AgTcO4 (I41/a): calculated and measured properties

Volume. Calculations give 14.64 Å³/atom with SevenNet-0 (machine-learned potential), 14.47 Å³/atom with SevenNet-l3i5 (machine-learned potential), 14.57 Å³/atom with PBE and 12.18 Å³/atom with LDA. Measurements give 13.84 Å³/atom (100 K, diffraction).

Lattice constant c. Calculations give 11.06 Å with LDA. Experiment gives 11.81 Å (100 K, diffraction) and 11.875 Å (scheelite, X-ray diffraction).

Lattice constant a. Calculations give 5.141 Å with LDA. Measurements give 5.319 Å (scheelite, X-ray diffraction) and 5.303 Å (100 K, diffraction).